| Compound | Symmetry | System | Theory | Remark | Result | experimental value |
|---|---|---|---|---|---|---|
| β-Mg3As2 | P-3m1 | - | r2SCAN | - | frequency of the lowest Γ-point optical mode (negative values denote imaginary frequencies) 113.1 cm-1 | - |
| hexagonal ScNi5 | P6/mmm | -0.8% uniaxial strain along [0001] | PBE | - | calculated electronic band gap 0.0 eV | - |
| hexagonal Mo2VWS8 | P-6m2 | - | PBE+D3(BJ) | - | density ρ 5.525 g/cm³; average distance from each atom to its closest neighbor 2.386 Å; unit-cell edge length a 3.148 Å; c-axis lattice parameter 23.92 Å; mean distance between the tungsten site and the 6 closest atoms 2.406 Å | - |
| rhombohedral GeSi6C7 | R3m | +1% uniaxial strain along [11-20], other dimensions held | GFN1-xTB (tight binding) | - | reciprocal of the direction-averaged inverse hole effective mass 0.920 m₀ | - |
| hexagonal Y5Pb3 | P6_3/mcm | +1% biaxial strain in the (10-10) plane | PBEsol | - | DOS within ~0.4 eV of E_F 0.683 states/eV per atom; energy difference ΔE with respect to the unstrained lattice 2.020 meV atom⁻¹; half-trace of the in-plane stress tensor (compression negative) 1.247 GPa | - |
| tetragonal SnS | P4/nmm | - | rev-vdW-DF2 | - | volume per atom 25 Å3/atom | SnS (Pnma): volume = 24.31 Å³/atom (diffraction) |
| TiSiO4 | I41md | -0.75% biaxial strain in the (100) plane | MACE-MPA-0 (machine-learned potential) | - | volume per atom 9 Å3/atom | - |
| monoclinic Ga4B2N3Sb3 | Cm | - | PBEsol | - | ΔE_f 0.0 eV/atom | - |
| cubic Zn4SnSiO8 | F-43m | - | rigid-ion Morse (force field) | - | longitudinal wave velocity of the polycrystalline aggregate 6.061 km s⁻¹; S-wave velocity of the polycrystalline material 2.917 km s⁻¹; Debye temperature (elastic) 446.3 K | - |
| Co2Fe2Ni | I4mm | - | PET-OMat-S (machine-learned potential) | - | frequency of the lowest Γ-point optical mode (negative values denote imaginary frequencies) 108.1 cm-1 | - |
| monoclinic Hf4Zr2CP5 | Cm | - | PBE | - | ΔE_f -1.3 eV/atom | - |
| tetragonal ordered Na0.5Li0.5Cl | P4/mmm | -4.5% biaxial strain in the (001) plane, other dimensions held | WC | - | energy difference ΔE with respect to the unstrained lattice 22.23 meV atom⁻¹; half-trace of the in-plane stress tensor (compression negative) -4.562 GPa | - |
| Gd5Ni2Al2 | Pbam | - | PBE+U | - | net spin moment 4.1 Bohr magnetons per atom | - |
| tetragonal Ba2ScTaO6 | P4/mmm | - | PBE | doubtful | electron effective mass m* 0.45 m₀ | - |
| TiMoSi2 | Pmm2 | +0.75% biaxial strain in the (001) plane | LDA | - | DOS within ~0.2 eV of E_F 0.462 states/eV per atom; mean magnitude of the group velocity on the Fermi surface 5.246 10⁵ m/s; energy difference ΔE with respect to the unstrained lattice 1.540 meV atom⁻¹; half-trace of the in-plane stress tensor (compression negative) 2.529 GPa | - |
| tetragonal Zr3Ge2O10 | I4/mmm | at 1.5 GPa | PBE | doubtful | DOS within ~0.4 eV of E_F 0.068 states/eV per atom | - |
| orthorhombic Li4ZrS3O | Cmc2_1 | -1.6% uniaxial strain along [100] | PBE | - | longest O–neighbour distance in the first coordination sphere 2.111 Å; mean ε_trans 0.413 % | - |
| tetragonal HfSnO4 | P-42_1m | - | r2SCAN | - | calculated direct band gap 3.357 eV | - |
| cubic AlSb | F-43m | - | PBEsol | - | bulk modulus 54 GPa | bulk modulus = 59 GPa (polycrystal, 298 K) |
| monoclinic ordered Sn0.2Si0.8C | Cm | +0.5% uniaxial strain along [010] | PBEsol | - | volume per atom 11 Å3/atom | - |
| WMo2ReS8 | Imm2 | +0.8% biaxial strain in the (010) plane | PBE+D3(BJ) | - | longest Mo–neighbour distance in the first coordination sphere 2.405 Å; strain perpendicular to the (010) plane -0.344 % | - |
| monoclinic SnWO5 | Pm | +3.6% uniaxial strain along [001] | PBEsol | - | energy difference ΔE with respect to the unstrained lattice 3.325 meV atom⁻¹; uniaxial stress (tension positive) 2.283 GPa | - |
| orthorhombic Zr2WVO8 | Cmmm | - | optB88-vdW | - | net spin moment 0.3 Bohr magnetons per atom | - |
| tetragonal LiAg3Cl2Br2 | P4mm | +2% uniaxial strain along [100] | PET-OMAD-S (machine-learned potential) | - | energy difference ΔE with respect to the unstrained lattice 0.722 meV atom⁻¹; uniaxial stress (tension positive) 0.547 GPa | - |
| Fe7Ni | P-6m2 | - | MEAM (force field) | - | G_VRH 51.38 GPa; isotropic Young's modulus in the Voigt–Reuss–Hill (VRH) scheme 140.4 GPa; single-crystal elastic constant C11 247.8 GPa; single-crystal elastic constant C12 154.7 GPa; single-crystal elastic constant C13 122.7 GPa; single-crystal elastic constant C33 281.6 GPa | - |
| tetragonal Cu2GaAlS4 | I-4 | +0.75% biaxial strain in the (001) plane | PBE | - | volume per atom 19 Å3/atom | - |
| Hf2ZrTiN4 | Pmm2 | -1% biaxial strain in the (001) plane | PBE | - | unit-cell edge length a 3.153 Å; b 4.448 Å; c-axis lattice parameter 6.399 Å; density ρ 10.22 g/cm³; average distance from each atom to its closest neighbor 2.212 Å; shortest N–X distance (X in the first shell) 2.184 Å | - |
| hcp Ta | P6_3/mmc | - | PBE | - | volume per atom 19 Å3/atom | Ta (P-421m): volume = 18.41 Å³/atom (diffraction) |
| cubic ordered Al0.75In0.25N | Pm-3m | -3% uniaxial strain along [110], other dimensions held | PET-OMat-S (machine-learned potential) | without LO-TO splitting | highest optical phonon frequency at Γ 787 cm-1 | - |
| CsCl-type MgAu | - | +3% biaxial strain in the (111) plane | PBE | without LO-TO splitting | highest optical phonon frequency at Γ 202 cm-1 | - |
| NaLiSiH6 | F-43m | -0.5% uniaxial strain along [111] | PBE | - | unit-cell edge length a 7.050 Å; density ρ 1.214 g/cm³; average distance from each atom to its closest neighbor 1.738 Å; shortest Li–X distance (X in the first shell) 1.918 Å; longest Li–neighbour distance in the first coordination sphere 1.923 Å; mean ε_trans 0.105 % | - |
| Sn2LaTaO6 | C2/m | - | revPBE | doubtful: it includes the strain energy of another functional's geometry | ΔE_f -2.2 eV/atom | - |